With r2SCAN meta-GGA, we obtain for EuB2O2F4 (P1) (remark: the magnetic order is undecided) a max. atomic moment of 6.80 Bohr magnetons, a μ_0M_s of 0.80 T and a magnetic energy difference ΔE = E_other − E_FM (lowest-energy other order) of 0.0 meV per magnetic atom.

Calculations on TiNiSi (F-43m) (compare: structure) with LDA against the same structure yield a total energy in the local density approximation minus that of the lower structure in the attempt's report of 77 meV atom⁻¹.

Experimentally, Fe2CrO4 (spinel, Fd-3m) has a saturation moment per atom of 0.29 μB (approximate). Calculations on Fe2CrO4 (Imma) with r2SCAN meta-GGA yield a magnetic moment of 0.4 μB/atom.

Calculations on InRh2I7 (Fdd2) with HSE06 hybrid DFT yield a calculated band gap of 0.7 eV.

With r2SCAN meta-GGA, we obtain for Mn2(CO3)F2 (C2) a cell volume per atom of 13 Å³ per atom.

Calculations on LuAlO3 (R-3) with DFT (PBEsol) yield a formation energy from the elements of -3.3 eV atom⁻¹.

With r2SCAN meta-GGA, we obtain for EuCuSi (P63/mmc) a magnetic moment of 0.0 μB/atom.

Calculations on Ba3MoO6 (Fm-3m) with DFT (PBE) yield a D_calc of 5.71 g/cc, an energy above the lowest-energy combination of other phases of 84 meV atom⁻¹ and a cohesive energy (E_coh) of 5.54 eV atom⁻¹.

Measurements on Cr2O3 (R-3c) find a volume of 9.64 Å³/atom (diffraction). With r²SCAN+U, we obtain for Cr2O3 (C2/m) a cell volume per atom of 10 Å³ per atom.

With r²SCAN+rVV10, we obtain for Mn2OF3 (C2/m) a cell volume per atom of 12 Å³ per atom.

Experimentally, Cs2GeF6 (Fm-3m) has a density of 4.1 g/cm³ (298 K). With r2SCAN meta-GGA, we obtain for Cs2GeF6 (Fm-3m) a D_calc of 4.13 g/cc, an energy above the lowest-energy combination of other phases of -65 meV atom⁻¹ and a cohesive energy (E_coh) of 4.16 eV atom⁻¹.

In experiments on NiCO3 (R-3c), the ordered moment is 1.9 μB (for Ni, at 4.5 K, by neutron diffraction, on a powder). With B3LYP, we obtain for gaspéite (NiCO3) a max. atomic moment of 1.72 Bohr magnetons, a μ_0M_s of 0.00 T and a magnetic energy difference ΔE = E_other − E_FM (lowest-energy other order) of -5 meV per magnetic atom.

With HSE06 hybrid DFT, we obtain for Co2Fe3AlO8 (R3m) a HSE06 band gap of 1.76 eV.

Calculations on Li2TiS3 (C2/m) with r2SCAN meta-GGA yield a calculated smallest direct gap of 1.15 eV.

Calculations on PbMgO3 (R-3) with HSE06 hybrid DFT yield a calculated smallest direct gap of 2.62 eV.

With DFT (PBE), we obtain for BaZr6S8 (R-3) a cell volume per atom of 24 Å³ per atom.

Calculations on double perovskite Ca2FeWO6 (P21/c) with r²SCAN+U yield a cell volume per atom of 12 Å³ per atom.

Calculations on DyPt2Sb (P63/mmc) with DFT (PBE) (remark: 4f moments left out) yield a magnetic moment of 0.0 μB/atom.

With r2SCAN meta-GGA, we obtain for Ag(OH)F (Cc) a cell volume per atom of 12 Å³ per atom.

With r²SCAN with independent particles and HSE06's gap, at long wavelengths, we obtain for LuGaO3 (P63/mmc) (gap: HSE06, wavelength: 589, thickness: 500) a n(0) (IPA) of 1.93 and a long-wavelength birefringence in the independent-particle approximation of 0.026.

With r2SCAN meta-GGA, we obtain for BiMnRuO6 (P312) a D_calc of 6.99 g/cc, an energy above the lowest-energy combination of other phases of -31 meV atom⁻¹ and a cohesive energy (E_coh) of 4.70 eV atom⁻¹.

Calculations on CsCo2ClF5 (Ima2) with HSE06 hybrid DFT yield a HSE06 band gap of 1.13 eV.

Calculations on Na3Au (P63/mcm) with DFT (PBE) yield a magnetic moment of 0.0 μB/atom.

Calculations on BaSeF6 (R-3m) with HSE06 hybrid DFT yield a calculated band gap of 5.4 eV.